SnZn2SiAs4 (space group I-42m, #121), biaxially strained by +0.8% in the (001) plane | hybrid DFT (HSE06) (remark: without LO-TO splitting) | highest optical phonon frequency at Γ 410 cm-1
SnGe4C (space group I-4m2) | DFT (PBEsol) (remark: without LO-TO splitting) | highest optical phonon frequency at Γ 464 cm-1
MoZn3O6 (space group R3, #146) | DFT (r2SCAN) | low-frequency dielectric constant 26.9
TiSi (space group P4/mmm, #123) | rev-vdW-DF2 | DOS near EF (about ±0.2 eV) 0.505 states/eV per atom | ⟨vF⟩ 4.959 10⁵ m/s
Zn5S3Te2 (space group C2, #5) | DFT (r2SCAN) | low-frequency dielectric constant 9.8
CaF2 (space group Fm-3m), +3.38% shear strain between [110] and [001] | SCAN | E(ε) − E(0) 1.617 meV per atom | tangential stress 1.230 GPa
Zn2ZrO4 (space group C2/m) | DFT (r2SCAN) | formation enthalpy -2.50 eV per atom
O3-NaCoO2 (space group R-3m), -1% biaxial strain in the (0001) plane | DFT (PBEsol) (remark: doubtful) | strain along the (0001) plane normal 0.679 %
AuTi3 (space group Cmcm, #63) | hybrid DFT (HSE06) | V/N 16.9 Å3/atom [experimental value: AuTi3 (Pm-3m): volume 17.83 Å³/atom (diffraction)]
ZnCdMg2O4 (space group Cm, #8), biaxially strained by -0.5% in the (001) plane | DFT (PBEsol) | E(ε) − E(0) 0.300 meV per atom | average in-plane stress (tensile positive) -0.745 GPa
8H-ZnS, biaxially strained by -1.2% in the (10-10) plane | HISS | lowest ω_opt(Γ) (< 0 if imaginary) 34.50 cm-1
Al2GeS (space group I-42d, #122) | DFT (r2SCAN) (remark: without LO-TO splitting) | highest optical phonon frequency at Γ 400 cm-1
CdSrOSe (space group P63mc, #186), keeping the BaCdOSe lattice | DFT (r2SCAN) | calculated band gap 1.79 eV
SbRh3 (space group Pm-3m, #221), +2.4% equibiaxial strain in (001), other strain components zero | PET-OMat-S (machine-learned potential) (remark: without LO-TO splitting) | highest optical phonon frequency at Γ 192 cm-1
AlAuPdMg2 (space group C2/c, #15) | MACE-MPA-0 (machine-learned potential) | polycrystalline transverse sound velocity 2.083 km s⁻¹ | elastic Debye temperature θD 263.6 K
TiRuCu (space group I4mm) | DFT (PBEsol) | elastic stiffness coefficient c13 152.2 GPa | elastic stiffness coefficient c33 251.1 GPa | elastic stiffness coefficient c44 67.40 GPa | ħω_p (directional average) 3.865 eV | unscreened plasma energy in the basal plane 3.219 eV | unscreened plasma frequency along c 4.909 eV